Simulation summary

MACE-MPA-0 (machine-learned potential) gives Cd3STe2 in I-4m2 a volume of 32.9 Å³/atom. r2SCANh gives AlIn2GaO6 in R3 (on the lattice of ScIn2GaO6) a calculated band gap of 2.75 eV. PET-OMAD-S+D3(BJ) (machine-learned potential) gives trigonal Se (remark: doubtful: it relaxed to a cell whose proportions differ from the given one's by over 8%) a volume of 22.4 Å³/atom. In the lab, it shows a volume of 27.26 Å³/atom (diffraction). PET-OMat-S (machine-learned potential) predicts that Rb$_{4}$S$_{4}$W in #215 has a longitudinal speed of sound in a polycrystal of 2.305 km/s, a transverse speed of sound in a polycrystal of 1.328 km/s and an elastic Debye temperature of 133.8 K. PBEsol gives CoF$_{4}$Zn in #65 a largest spin moment on one atom of 2.617 μB. PBE gives BaO$_{6}$SrTi$_{2}$ in #38 (constrained to the BaCaTi$_{2}$O$_{6}$ lattice) (remark: doubtful) a hole mass (harmonic mean over directions) of 1.238 m_e. LDA gives Mg$_{3}$Sc in #221 a density of states within about 0.2 eV of the Fermi level of 0.929 states/eV per atom and a mean Fermi velocity of 4.239 10⁵ m/s. PBEsol gives CoGe$_{4}$Ni$_{7}$Si$_{4}$ in #6 ((010)-plane biaxial strain: +1%) a density of states within about 0.4 eV of the Fermi level of 0.301 states/eV per atom, an energy relative to the unstrained cell of 0.525 meV/atom and a mean in-plane stress, positive in tension of 0.573 GPa.